Simulation summary

Within SOGGA, Nb2VB4 (Immm) is found to have a V/N of 9.7 Å³/atom.
Within PET-OMat-S (machine-learned potential), rhombohedral potassium niobate (R3m, #160) ([1-100] axis strained uniaxially by -1.5%) is found to have a V/N of 13.7 Å³/atom. In the lab, unstrained KNbO3 (P4mm) shows a volume of 12.98 Å³/atom (diffraction).
Ca2Zn3Se5 (R3m) was studied in MACE-MPA-0 (machine-learned potential), where its V/N equals 28.2 Å³/atom.
Within DFT (PBEsol), SrLaAgSe3 (Cmcm, #63) is found to have a V/N of 26.5 Å³/atom.